Calculated properties

| compound | symmetry | case | theory | remark | result | lab value |
|---|---|---|---|---|---|---|
| Ba2F5 | Ibam | - | DFT-r2SCAN | without LO-TO splitting | maximum zone-center phonon frequency (no LO-TO splitting) 280 cm^-1 | - |
| Ba2SiAl | #160 | - | DFT-PBEsol | without LO-TO splitting | maximum zone-center phonon frequency (no LO-TO splitting) 418 cm^-1 | - |
| AgPN2 | #122 | - | DFT-r2SCAN | - | low-frequency dielectric constant 11.2 | - |
| Rh2Cu3 intermetallic | #166 | +1.5% biaxial strain in the (0001) plane | SG4 | - | density of states within about 0.2 eV of the Fermi energy 0.890 states/eV per atom; ΔE vs. the undeformed cell 6.857 meV/atom; mean in-plane normal stress in the tension-positive convention 5.722 GPa | - |
| MnCo2Sn3 intermetallic | #65 | - | DFT-PBEsol | - | density of states within about 0.2 eV of the Fermi energy 0.637 states/eV per atom; spin polarization P close to the Fermi level -15.24 %; isotropic shear modulus μ (Hill approximation) 61.59 GPa; Young's modulus (Voigt–Reuss–Hill average) 159.1 GPa; maximum spin magnetic moment on a single atom 2.591 μB; Hill-averaged Poisson ratio 0.291 | - |
| YScAg2 intermetallic | #123 | - | r2SCAN+D3(BJ) | - | basal-plane ρλ 11.30 10⁻¹⁶ Ω m²; (ρλ)_c 14.16 10⁻¹⁶ Ω m² | - |
| BaSrBiAsO6 | R3 | - | DFT-HSE06 | - | a 5.863 Å; lattice constant c 14.10 Å; ρ_calc 7.179 g/cm³; nearest-neighbor distance averaged over all atoms 2.059 Å | - |
| La2InGaO6 | R-3 | - | r2SCAN+D3(BJ) | - | V/N 12.8 Å³ per atom | - |
| GdIr2Ga2 | I4/mmm | +1% uniaxial strain along [001] | MS-B86bl | - | theoretical VBM–CBM gap 0.00 eV | - |
| ordered MgSe0.2Te0.8 | #119 | -1% biaxial strain in the (001) plane | PBEsol+SOC | - | V/N 31.6 Å³ per atom | - |
| TiCuAl2 intermetallic | #123 | - | HSEsol | - | density of states within about 0.2 eV of the Fermi energy 0.312 states/eV per atom; ⟨v_F⟩ 6.716 10⁵ m/s | - |
| PdTe2 | Pa-3 | - | SOGGA | - | V/N 23.3 Å³ per atom | PdTe2 (P-3m1): volume 23.90 Å³/atom (113 K, diffraction) |
| MgVN2 | R-3m | - | MACE-MPA-0 (machine-learned potential) | - | isotropic shear modulus μ (Hill approximation) 104.8 GPa; Young's modulus (Voigt–Reuss–Hill average) 260.9 GPa; elastic stiffness constant C11 315.9 GPa; elastic stiffness constant C12 98.35 GPa; elastic stiffness constant C13 95.26 GPa; elastic stiffness constant C33 327.4 GPa | - |
| ordered Sn0.5Ge0.25Si0.25 | #115 | -0.5% biaxial strain in the (001) plane | DFT-HSE06 | - | theoretical minimum direct band gap 0.658 eV | - |
| NaAgAu2Se2 (sodium silver gold selenide) | #12 | - | DFT-PBEsol | - | V/N 25.3 Å³ per atom | - |
| Pd8TeS | P-4 | -2.4% biaxial strain in the (001) plane | CHGNet 0.3.0 (machine-learned potential) | without LO-TO splitting | maximum zone-center phonon frequency (no LO-TO splitting) 229 cm^-1 | - |
| Mn2Al intermetallic | #69 | - | PBEsol+DMFT | - | largest lasting magnetic moment of any d shell in the paramagnetic regime 0.312 μB; largest equal-time local magnetic moment of any d shell 1.995 μB; ratio of the quasiparticle effective mass to the band mass 1.451 | - |
| Ca2IrZnC (calcium iridium zinc carbide) | #123 | - | HSEsol | - | theoretical VBM–CBM gap 0.00 eV | - |
| ordered In0.8Al0.2P0.8As0.2 | #44 | - | BEEF-vdW | - | reciprocal of the direction-averaged inverse hole effective mass 0.167 mₑ | - |
| ordered Hf0.75Zr0.25S2 | #164 | - | DFT (LDA) | - | frequency of the lowest Γ-point optical mode (negative values denote imaginary frequencies) 59.93 cm^-1 | - |
| RbCu3S2 (rubidium copper sulfide) | #12 | - | DFT-HSE06 | - | theoretical VBM–CBM gap 1.52 eV | - |
| wurtzite CdTe | P63mc | +1.5% biaxial strain in the (11-20) plane | DFT-r2SCAN | - | a 4.668 Å; lattice constant c 7.711 Å; ρ_calc 5.560 g/cm³; nearest-neighbor distance averaged over all atoms 2.849 Å; shortest Cd nearest-neighbour distance 2.849 Å; maximum distance from Cd to its first-shell neighbors 2.866 Å | unstrained CdTe (P63mc): a = 4.57, c = 7.47 Å; unstrained CdTe (wurtzite, P63mc): density 5.9 g/cm³ (300 K) |
| Ti3Cu2Zn intermetallic | #123 | - | DFT-HSE06 | doubtful | V/N 15.0 Å³ per atom | - |
| BeHg3S2Se2 | #42 | +1% biaxial strain in the (001) plane | DFT-HSE06 | - | V/N 24.1 Å³ per atom | - |
| MgTe (magnesium telluride) | #160 | - | DFT-HSE06 | - | V/N 33.7 Å³ per atom | MgTe (P63mc): volume 32.42 Å³/atom (diffraction) |
| CIN | #160 | at 3 GPa | r2SCAN+D3(BJ) | - | V/N 21.0 Å³ per atom | - |
| ordered ScSi0.5Ge0.5S3 | #146 | - | rVV10 | - | formation enthalpy -1.27 eV/atom | - |
| AuSbSn | P4/nmm | - | PET-OMAD-S (machine-learned potential) | doubtful: it relaxed to a cell whose proportions differ from the given one's by over 8% | formation enthalpy 0.03 eV/atom | - |
| ordered Sc0.8Ga0.2N | #71 | - | DFT-PBEsol | doubtful | average electronic part of the relative permittivity 10.97; zero-frequency electronic refractive index (directional average) 3.313 | - |
| MoNi3 intermetallic | #223 | - | EAM (force field) | - | V/N 12.5 Å³ per atom | MoNi3 (Pmmn): volume 11.90 Å³/atom (diffraction) |
| TiCuB (titanium copper boride) | #63 | -1.5% biaxial strain in the (001) plane | DFT-PBEsol | - | theoretical VBM–CBM gap 0.00 eV | - |
| ordered HgSn0.5Si0.5As2 | #82 | - | DFT-PBEsol | without LO-TO splitting | maximum zone-center phonon frequency (no LO-TO splitting) 357 cm^-1 | - |